optB88-vdW gives melilite-type MgSr2Si2O7 a calculated energy gap of 4.61 eV. As measured, MgSr2Si2O7 (P-421m) has an optical gap of 7.0 eV (roughly, between 10 K and room temperature, from the excitation spectra of Eu²⁺).
GGA-PBEsol gives triclinic Pb2V2O11Se2 (space group P-1) a calculated energy gap of 2.37 eV. When Pb2V2O11Se2 (triclinic) is measured, the band gap is 2.39 eV.
LAK predicts that AgSbO3 (space group Fd-3m) (on the r2SCAN structure) has a calculated energy gap of 1.21 eV. In the lab, AgSbO3 (Fd-3m) shows a band gap of 2.3 eV (powder, spectroscopic ellipsometry).
r2SCAN0 gives orthorhombic BiO4I (space group Pca2_1) a calculated energy gap of 4.83 eV. When it is measured, the optical gap is 3.2 eV (powder, indirect, hydrothermal 24 h, 30 nm crystallites, diffuse reflectance Tauc plot).
LC-ωPBE gives monoclinic SnBaS2 (space group P2_1/c) (r2SCAN+rVV10 optimized structure) a calculated energy gap of 6.67 eV. In the lab, it shows a band gap of 2.4 eV (monoclinic).
r2SCAN0 gives BaMn2Sb2 (space group I4/mmm) a calculated energy gap of 1.69 eV. In experiments on it, the band gap is 0.41 eV (tetragonal ThCr2Si2-type, four-probe electrical resistivity).
HISS gives orthorhombic CrOCl (space group Pmmn) (structure optimized with r2SCAN+rVV10+U) a calculated energy gap of 4.44 eV. When it is measured, the band gap is 3.2 eV.
r2SCAN0 gives hexagonal perovskite Nb4Ba5O15 a calculated energy gap of 5.35 eV. When it is measured, the band gap is 3.59 eV (powder, UV-vis diffuse reflectance).
rVV10 predicts that orthorhombic Ba4B11O20F (space group Cmc2_1) has a calculated energy gap of 4.67 eV.
HSE06+D3 predicts that rhombohedral Cr2Ba3O8 (space group R-3m) has a calculated energy gap of 2.17 eV.
HSE predicts that orthorhombic PdS2 has a calculated energy gap of 1.78 eV. As measured, it has a band gap of 0.8 eV (powder, upper end of quoted experimental range 0.7-0.8 eV).
r2SCAN0 predicts that monazite NdPO4 (remark: 4f levels left out) has a calculated energy gap of 8.71 eV.
PBE+D3 predicts that CdI2-type FeI2 (remark: D3 may have made this false) has a calculated energy gap of 0.00 eV.
TASK gives ilmenite-type TiMgO3 (at the r²SCAN equilibrium geometry) a calculated energy gap of 4.51 eV. Experiment gives TiMgO3 (R-3) a band gap of 3.7 eV (298 K).
HSE06+D3 predicts that YMnO3 (space group P63cm) has a calculated energy gap of 2.68 eV. In experiments on it, the optical gap is 1.28 eV (hexagonal, single crystal, 298 K, absorption edge).
r2SCANh predicts that orthorhombic Bi3CsSe5 (space group Pnma) (r2SCAN+rVV10 optimized structure) has a calculated energy gap of 1.64 eV.
HSE gives monticellite (CaMgSiO4) (space group Pnma) a calculated energy gap of 6.52 eV.
r2SCANh gives zircon VTbO4 (remark: 4f levels left out) a calculated energy gap of 4.26 eV.
optB86b-vdW gives tetragonal Mn2BaAs2 (space group I4/mmm) a calculated energy gap of 0.00 eV. In experiments on Mn2BaAs2 (I4/mmm), the band gap is 0.86 eV (single crystal, infrared transmission).
r2SCANh gives monoclinic MoAg2I4O14 (space group C2/c) (at the r²SCAN equilibrium geometry) a calculated energy gap of 2.91 eV.
G₀W₀@PBE gives monoclinic CdK3B5O10 (space group P2_1/c) (at the r²SCAN equilibrium geometry) a calculated energy gap of 6.81 eV.
G₀W₀@r2SCAN gives CdSb-type ZnAs (at the r²SCAN equilibrium geometry) a calculated energy gap of 0.90 eV. As measured, ZnAs (Pbca) has a band gap of 0.9 eV (diffuse reflectance).
BLYP gives orthorhombic Zn4Si2O7(OH)2·H2O (space group Imm2) a calculated energy gap of 3.14 eV.
B3LYP predicts that Sr2SnSe5 (space group P21212) has a calculated energy gap of 2.15 eV.